We ran DFT (LDA) on NiFe [C2/m] (biaxially strained by -0.75% in the (100) plane) and found that its calculated band gap is 0.00 eV.

When Mo2Ni3P [P63/mmc] (-0.75% biaxial strain in the (10-10) plane) is calculated with DFT-PBEsol, the density of states within about 0.4 eV of the Fermi level is 0.834 states/eV per atom and the energy relative to the unstrained cell is 2.430 meV/atom.

When Sr₂MgReS₆ [I4/m] is calculated with DFT-PBE, the net magnetic moment is 0.08 μB per atom.

We ran DFT-PBE on RuCo₂PdSi₈ [P4/mmm] (pressure: 4 GPa) and found that its density of states within about 0.4 eV of the Fermi level is 0.320 states/eV per atom.

When PbSi₃ [P2/m] is calculated with CHGNet 0.3.0 (machine-learned potential) (remark: doubtful: it relaxed to a cell whose proportions differ from the given one's by over 8%), the volume is 24.8 Å³ per atom.

When Fe₃PtNi₈ [Pmmm] (biaxially strained by -3% in the (100) plane) is calculated with DFT-PBEsol (remark: doubtful), the energy relative to the unstrained cell is 21.19 meV/atom.

When chalcopyrite CuGaSe₂ (biaxially strained by +1% in the (001) plane) is calculated with MACE-MPA-0+D3(BJ) (machine-learned potential) (remark: without LO-TO splitting), the highest zone-center phonon frequency is 237 cm⁻¹. In experiments on unstrained CuGaSe2 (I-42d), the highest zone-centre phonon is 257 cm⁻¹ (polarised infrared reflectivity).

We ran PBE+D2 on ordered GaTe₀.₅Se₀.₅ [R3m] (pressure: 4 GPa) (remark: doubtful: the gap is so narrow that the bands may be crossed or inverted) and found that its calculated band gap is 0.02 eV. As measured, GaTe0.5Se0.5 (alloy, monoclinic, C2/m) has a band gap of 1.8 eV (nanostructure, photoluminescence).